Calculated properties

| Compound | Space group | Case | lab value | Functional | Remark | Result |
|---|---|---|---|---|---|---|
| C16H8Br2N2O2 | P21/c | - | - | rVV10 | doubtful | electron band mass 6.81 m_e |
| Na2PbI4 | Imma | - | - | PBEsol | - | electron band mass 0.18 m_e |
| IrNi5 | P-62m | at 8 GPa | - | PBEsol+DMFT | - | largest persistent d-electron local moment in the paramagnet 0.263 Bohr magnetons; largest instantaneous d-shell moment m_inst 1.057 Bohr magnetons; quasiparticle mass enhancement 1.687 |
| Cu1 Pd2 Sn1 | P4/mmm | - | - | LDA | - | C13 159.5 GPa; C33 241.2 GPa; C44 68.59 GPa; Voigt-Reuss-Hill Poisson ratio ν_VRH 0.359; speed of sound (longitudinal, polycrystalline) 4.806 km/s; shear sound speed (polycrystalline) 2.252 km/s |
| Au1 Hf2 Ni2 | P4/mbm | - | - | PET-OMat-S (machine-learned potential) | - | V/N 16.1 Å³ per atom |
| F6 Pt1 Tl2 | P-3m1 | - | - | LDA | without LO-TO splitting | ω_max(Γ) 570 cm⁻¹ |
| SrSiF | R-3m | - | - | PBEsol | - | V/N 19.7 Å³ per atom |
| ordered Sr0.5Ca0.5AuAl | P-3m1 | - | - | OFR2 | - | density of electronic states g(E) within roughly 0.2 eV on either side of the Fermi level 0.571 states/eV per atom |
| Pb2 Pt2 Zn1 | P-3m1 | constrained to the Pt2ZnGa2 lattice | - | HISS+SOC | - | density of electronic states g(E) within roughly 0.2 eV on either side of the Fermi level 0.184 states/eV per atom |
| Cd1 Pd2 | C2/m | constrained to the Pd2In lattice | - | r2SCAN | - | computed Eg 0.00 eV |
| Co3 Rh1 | Imm2 | - | - | LDA | - | enthalpy of formation 0.06 eV per atom |
| ordered PbSnS1.5Te0.5 | Cm | - | - | LDA | doubtful: it includes the strain energy of another functional's geometry | enthalpy of formation -0.50 eV per atom |
| Mo3 Nb5 | P4/mmm | under uniaxial strain of -0.8% in the [001] direction | - | PBEsol | - | computed Eg 0.00 eV |
| B2 C1 Zr1 | R-3m | - | - | PBEsol | - | minimum optical phonon frequency ω_min at the Γ point (imaginary modes negative) -85.97 cm⁻¹ |
| Au4Ga4TeSe7 | Pm | - | - | SevenNet-l3i5 (machine-learned potential) | - | G_VRH 5.80 GPa; polycrystalline Young's modulus (Hill) 15.79 GPa; Voigt-Reuss-Hill Poisson ratio ν_VRH 0.360; speed of sound (longitudinal, polycrystalline) 2.053 km/s; shear sound speed (polycrystalline) 0.959 km/s; Debye characteristic temperature from elastic data 105.0 K |
| Na2InH5 | P4/mmm | - | - | LDA | without LO-TO splitting | ω_max(Γ) 1780 cm⁻¹ |
| 3R-molybdenum diselenide | - | under uniaxial strain of +1% in the [0001] direction | - | rev-vdW-DF2 | - | V/N 20.7 Å³ per atom |
| Fe1 Ni1 | P42/mmc | Pmmm prior to relaxation | - | HSE06 | doubtful: it includes the strain energy of another functional's geometry | energy difference ΔE with respect to the P42/mmc phase -1.77 meV atom⁻¹ |
| uranium diantimonide (USb2) | P4/nmm | - | ordered moment = 1.88 μB (for U) | HSE06 | - | density of electronic states g(E) within roughly 0.4 eV on either side of the Fermi level 0.314 states/eV per atom; largest atomic spin magnetic moment 2.063 Bohr magnetons |
| Ca1 Fe1 O6 Te1 | P312 | ↑↑↓ spin order | - | PBEsol+SOC | - | net magnetic moment μ 0.07 μ_B/atom |
| Cu5CoAl4 | P4/mmm | - | - | PBEsol+DMFT | - | largest persistent d-electron local moment in the paramagnet 0.675 Bohr magnetons; largest instantaneous d-shell moment m_inst 1.491 Bohr magnetons; quasiparticle mass enhancement 1.621 |
| Ag1 Ga1 P2 Se6 | P-31c | ε_biax = +1% in the (0001) plane, all other strains zero | unstrained Ag1 Ga1 P2 Se6 (β, trigonal): band gap = 1.91 eV | HSE06+D3 | - | computed Eg 1.43 eV |
| Ti2InN | R-3m | - | - | RPA@PBEsol | doubtful: it includes the strain energy of another functional's geometry | enthalpy of formation -1.07 eV per atom |
| Sn3PtNi12 | P4/mmm | - | - | r2SCAN | doubtful: it includes the strain energy of another functional's geometry | enthalpy of formation -0.10 eV per atom |
| Mg1 Mn1 Se2 | P-4m2 | under 3 GPa pressure | - | PBEsol+DMFT | - | largest persistent d-electron local moment in the paramagnet 4.781 Bohr magnetons; largest instantaneous d-shell moment m_inst 4.804 Bohr magnetons |
| C12H10Cl2ZnN2O4 | P-1 | - | - | r²SCAN+D3(BJ) | - | electron band mass 2.56 m_e |
| PbMgS2 | I-42d | - | - | HSE06 | - | V/N 28.4 Å³ per atom |
| Al6 B1 N8 Y1 | P3m1 | - | - | PBEsol | - | enthalpy of formation -1.21 eV per atom |
| N6 Nb5 Ta1 | R3 | - | - | LDA | - | density of electronic states g(E) within roughly 0.4 eV on either side of the Fermi level 0.341 states/eV per atom |
| Al2 La1 Y1 | Fm-3m | - | - | r2SCAN | doubtful: it includes the strain energy of another functional's geometry | energy difference ΔE with respect to the P4/mmm phase 13.52 meV atom⁻¹ |
| Ag3 As1 O3 | R3c | - | - | rSCAN | - | electron band mass 1.01 m_e |
| Al3 Fe2 Ru1 | P4/mmm | - | - | MVS | - | net magnetic moment μ 0.66 μ_B/atom |